When Al on the In site in MgZrIrIn intermetallic [F-43m, No. 216] (substitution level 1/8) is calculated with r²SCAN, the unit-cell edge length a is 6.576 Å, the mean dopant–neighbour distance over the 8 closest atoms is 2.774 Å and the relative variation of the volume per atom is -0.948 %.
When copper bismuth selenide (Cu3BiSe4) [Pmn2_1, No. 31] is calculated with r²SCAN, the unit-cell edge length a is 8.031 Å, the b is 6.900 Å, the unit-cell parameter c is 6.738 Å, the mass density is 6.364 g cm⁻³, the mean nearest-neighbour (NN) spacing is 2.430 Å and the smallest interatomic separation is 2.369 Å.
When strontium dithionate (SrS2O6) [R3, No. 146] is calculated with HSE06+D3, the unit-cell edge length a is 5.910 Å, the unit-cell parameter c is 16.95 Å, the mass density is 2.406 g cm⁻³, the mean nearest-neighbour (NN) spacing is 1.562 Å and the avg. interlayer spacing is 5.651 Å.
When Bi on the Hf site in TaHfSe2Te2 [P2/m, No. 10] (substitution level 1/4) is calculated with r2SCAN+D3(BJ), the unit-cell edge length a is 6.614 Å, the b is 3.768 Å, the unit-cell parameter c is 6.538 Å, the mean dopant–neighbour distance over the 6 closest atoms is 2.911 Å and the relative variation of the volume per atom is 3.480 %.
When S substituting for P (site 3 of 7) in Ga6AlP7 [R3m] (1 in 21) is calculated with r²SCAN, the unit-cell edge length a is 3.862 Å, the unit-cell parameter c is 66.03 Å, the mean dopant–neighbour distance over the 4 closest atoms is 2.444 Å and the relative variation of the volume per atom is 0.201 %.
We ran GGA-PBEsol on S on the I site in K3OI [Pm-3m, No. 221] (substitution level 1/7) and found that its unit-cell edge length a is 5.200 Å, its mean dopant–neighbour distance over the 12 closest atoms is 3.479 Å and its relative variation of the volume per atom is -2.422 %.
When Sb on the S site (site 3 of 3) in a sheet of Pt2S3Se (substitution level 1/18) is calculated with r²SCAN, the unit-cell edge length a is 3.599 Å, the b is 6.203 Å, the height difference Δz between the highest and lowest atoms is 3.010 Å, the mean dopant–neighbour distance over the 3 closest atoms is 2.651 Å and the areal strain based on area per atom is 0.733 %.
When dilead molybdate (Pb2MoO5) [C2/m, No. 12] is calculated with HSE06, the unit-cell edge length a is 14.33 Å, the b is 5.869 Å, the unit-cell parameter c is 7.451 Å and the interaxial angle β in the conventional cell is 112.5 °. Experiment gives Pb2MoO5 (C2/m) a = 14.222, b = 5.785, c = 7.326 Å (single crystal, single-crystal X-ray diffraction, on the paper's own axes).
We ran r²SCAN on W on the Hf site in hafnium zirconium nitride (HfZrN2) [Pmmn, No. 59] (substitution level 1/8) and found that its unit-cell edge length a is 3.145 Å, its b is 5.469 Å, its unit-cell parameter c is 5.448 Å, its mean dopant–neighbour distance over the 6 closest atoms is 2.206 Å and its relative variation of the volume per atom is -1.058 %.
When Ba on the Ra site in LuRa2SbO6 [Fm-3m, No. 225] (12.5% Ba doping) is calculated with HSE06, the unit-cell edge length a is 8.433 Å, the mean dopant–neighbour distance over the 12 closest atoms is 2.967 Å and the relative variation of the volume per atom is -0.375 %.
We ran GGA-PBEsol on Be on the Al site in nickel aluminate (NiAl2O4) [I4_1/amd, No. 141] (substitution level 1/8) and found that its unit-cell edge length a is 5.670 Å, its unit-cell parameter c is 7.997 Å, its mean dopant–neighbour distance over the 6 closest atoms is 1.879 Å and its relative variation of the volume per atom is -2.123 %.
We ran r²SCAN on YRhPdZn [F-43m] and found that its unit-cell edge length a is 6.475 Å, its mass density is 8.898 g cm⁻³, its mean nearest-neighbour (NN) spacing is 2.804 Å and its smallest interatomic separation is 2.804 Å.